Computed values

Nb₂ZrC₃ (Immm) by r²SCAN → mass density 7.35 g/cc, signed distance to the hull of all other phases (positive above) 16 meV per atom, cohesive energy 7.67 eV per atom, DOS at the Fermi level 0.31 per eV per atom
FeMnY₂O₆ (P2₁/c), (11-3) surface plane by r²SCAN → surface energy γ 1.3 J/m2
YPt4In4 (P63/mmc), (11-20) surface by r²SCAN → electron work function 4.3 eV
FeYBa₂O₅ (P2₁/c) by r²SCAN → B_0 79 GPa
B3 BeTe by G0W0 with spin-orbit coupling → calculated energy gap 2.9 eV [experiment: band gap 2.7 eV (zincblende)]
GdNiGa2 (Cmmm) by r²SCAN → formation energy -0.7 eV per atom
In2Se3 (P-3m1) by r2SCAN+rVV10 → B_0 35 GPa [experiment: In2Se3 (beta' (monoclinic, layered), C2/m): bulk modulus 41.7 GPa (powder, synchrotron XRD in diamond anvil cell)]
CoTiLiGe (F-43m), (331) surface plane, ISPIN = 1 by r²SCAN (remark: may be polar) → surface energy γ 1.9 J/m2